With LDA, we obtain for Zn4PbGeO8 (space group No. 12) a calculated band gap of 0.6 eV. Calculations on the Fe-Co-Mn-Ni compound Fe6CoMn2Ni3 (space group No. 99) with PBEsol (remark: doubtful) yield a formation energy of 0.0 eV per atom. Calculations on lead cadmium tin telluride (Pb2CdSnTe4) (space group No. 66) (+1.6% [100] uniaxial strain) with PBEsol yield a density of states within about 0.4 eV of the Fermi level of 0.139 states/eV per atom, an energy relative to the unstrained cell of 1.162 meV/atom and a uniaxial stress, positive in tension of 0.777 GPa. With LDA, we obtain for Cs4In4As3P (space group P1) a mean electron effective mass of 0.23 electron masses. Calculations on C10H2CuF12O4 (space group No. 2) (at 3 GPa) with r²SCAN+D3(BJ)-ATM yield a largest spin moment on one atom of 0.660 μB. With HSE12+SOC, we obtain for the Li-Th-Bi compound Li2ThBi2 (space group No. 164) (at 2 GPa) a volume of 27 Å³ per atom. With SevenNet-l3i5 (machine-learned potential), we obtain for the Co-Pt-Fe compound Co2PtFe4 (space group No. 107) a lowest optical phonon at the zone centre (negative if imaginary) of 49.79 cm⁻¹. Calculations on C10H8N2 (space group No. 14) with LDA yield a calculated band gap of 2.9 eV. With HSE06, we obtain for In5AlP4As2 (space group No. 156) ((11-20)-plane biaxial strain: +2%) a calculated smallest direct gap of 0.696 eV, an energy relative to the unstrained cell of 8.600 meV/atom and a mean in-plane stress, positive in tension of 2.637 GPa. With r²SCAN+D3(BJ), we obtain for Hf2SSe3 (space group No. 156) a calculated band gap of 0.8 eV. In the lab, Hf2SSe3 (alloy, P-3m1) shows a band gap of 1.35 eV (300 K, optical absorption edge). With r²SCAN, we obtain for Ag2MnSO6 (space group No. 146) a formation energy of -1.0 eV per atom. With EAM (force field), we obtain for the Mo-Co-Cu compound MoCo4Cu (space group No. 97) (remark: without LO-TO splitting) a highest zone-center phonon frequency of 354 cm⁻¹. With r²SCAN, we obtain for the Mn-Ga-Al-In compound Mn2Ga2AlIn (space group No. 8) a density of states within about 0.4 eV of the Fermi level of 0.479 states/eV per atom, a spin polarisation near the Fermi level of -22.36 % and a largest spin moment on one atom of 2.859 μB. With mBEEF, we obtain for Zr3SnSe2Te6 (space group P2/m) a density of states within about 0.4 eV of the Fermi level of 0.334 states/eV per atom. With PBEsol, we obtain for the Cd-Fe-Ir compound CdFeIr2 (space group No. 225) a net magnetic moment of 1.1 μB per atom. With vdW-DF-cx, we obtain for Ti2W2Co2NiPt (space group Cmmm) (-1% biaxial strain in the (001) plane) a density of states within about 0.2 eV of the Fermi level of 0.963 states/eV per atom. Calculations on lead cadmium selenide (Pb3CdSe4) (space group No. 139) with evGW@r²SCAN yield an onset of strong absorption (10 per μm) of 1.903 eV, a reflectance at 589 nm of 49.25 %, a refractive index at 589 nm of 5.509, a refractive index at 193 nm of 1.046 and an extinction coefficient at 193 nm of 1.571. Calculations on molybdenum tungsten sulfide (MoW3S8) (space group No. 44) (-1% [100] uniaxial strain) with r²SCAN+D3(BJ) yield a lattice constant a of 3.138 Å, a lattice constant b of 24.78 Å, a lattice constant c of 5.502 Å, a density of 7.017 g/cm³, a mean distance to the nearest neighbour of 2.398 Å and a shortest distance from W to its first shell of neighbours of 2.398 Å. Calculations on the Sc-Ir-Co compound Sc6IrCo5 (space group No. 65) with PBEsol yield a bulk modulus of 136 GPa. Calculations on AsS3F (space group No. 7) with PET-MAD-S 1.6+D3(BJ) (machine-learned potential) yield a shear modulus (Hill average) of 5.37 GPa, a Young's modulus (Hill average) of 13.75 GPa and a Poisson's ratio (Hill average) of 0.281. Calculations on C2F4 (space group No. 14) with GW (G₀W₀@r²SCAN) yield a calculated band gap of 8.8 eV. With SevenNet-l3i5 (machine-learned potential), we obtain for yttrium manganese iridium arsenide (Y2MnIr4As3) (space group No. 115) (remark: not the ground state; doubtful: it relaxed to a cell whose proportions differ from the given one's by over 8%) a volume of 18 Å³ per atom. Calculations on ZrPt4Se8Te2 (space group P3m1) (on the lattice of VPt4Se8Te2) with PBEsol+SOC yield a density of states within about 0.4 eV of the Fermi level of 0.332 states/eV per atom. With HSE06, we obtain for SnPb2TeO4Br2 (space group No. 38) ((100)-plane biaxial strain: +2.4%) a lattice constant a of 5.498 Å, a lattice constant b of 5.810 Å, a lattice constant c of 13.32 Å, a density of 6.905 g/cm³, a mean distance to the nearest neighbour of 2.388 Å and a shortest distance from Te to its first shell of neighbours of 1.995 Å.